First-principles data

zinc-blende InP (F-43m) by DFT (PBE) => unit-cell edge length a 5.957 Å [lab value: a = 5.868 Å (zincblende, 77 K)]
sodalite-type Ca4Al6WO16 (I-43m) by vdW-DF-cx => calculated minimum direct energy gap 4.14 eV
Ba5(BO3)3F (Pnma) by revPBE+D3 => volume per atom 16.4 Å3/atom [lab value: volume 16.12 Å³/atom (293 K, diffraction)]
zinc-blende HgSe by r2SCAN+D3 => formation energy per atom -0.24 eV atom⁻¹ [lab value: formation enthalpy -59.413 kJ/mol (sphalerite, 298 K)]
orthorhombic Sb2Se3 (Pnma) by r2SCAN+rVV10 => unit-cell edge length a 12.010 Å, length of lattice vector b 3.989 Å, lattice parameter c 11.599 Å [lab value: a = 11.781, b = 3.977, c = 11.631 Å (powder X-ray diffraction, on the paper's own axes)]
orthorhombic CaZrO3 (Pnma) by revTPSS => unit-cell edge length a 5.785 Å, length of lattice vector b 8.027 Å, lattice parameter c 5.590 Å [lab value: a = 4.02 Å (perovskite, on the paper's own axes)]
CuSiO3·H2O (R-3) by r2SCAN+D4 => unit-cell edge length a 14.538 Å, lattice parameter c 7.733 Å [lab value: a = 14.61, c = 7.8 Å (dioptase (phenacite type), 298 K, X-ray diffraction)]
gamma-Si3N4 by r2SCAN meta-GGA => cohesive energy 5.86 eV atom⁻¹ [lab value: Si3N4 (hexagonal): cohesive energy 5.93 eV per atom (atomization energy from thermochemical data at 298 K)]
T′-Nd2CuO4 (I4/mmm) by B3LYP (remark: in its own antiferromagnetic order; 4f moments left out) => magnetic moment per atom 0.00 μB per atom
NaLuS2 (R-3m) by vdW-DF3-opt2 => volume per atom 21.3 Å3/atom [lab value: volume 21.69 Å³/atom (300 K, diffraction)]
alpha-BeCl2 (Ibam) by rVV10 => unit-cell edge length a 5.122 Å, length of lattice vector b 9.630 Å, lattice parameter c 5.249 Å [lab value: a = 5.285, b = 9.807, c = 5.227 Å (diffraction, on the paper's own axes)]
orthorhombic LaFeO3 (Pnma) by optB86b-vdW => spin moment per Fe atom 2.49 μ_B [lab value: ordered moment 4.6 μB (for Fe)]
cubic CaTiO3 by revTPSS => volume per atom 11.6 Å3/atom [lab value: CaTiO3 (Pnma): volume 11.17 Å³/atom (diffraction)]
scheelite-type BaWO4 (I41/a) by r2SCANh => volume per atom 16.8 Å3/atom
BaIn2O4 (P2_1/c) by optB86b-vdW => unit-cell edge length a 10.436 Å, length of lattice vector b 5.868 Å, lattice parameter c 14.502 Å, beta 109.85 °
La4FeSb2Se10 (Pbcm) by r2SCAN meta-GGA => volume per atom 25.7 Å3/atom [lab value: volume 25.19 Å³/atom (293 K, diffraction)]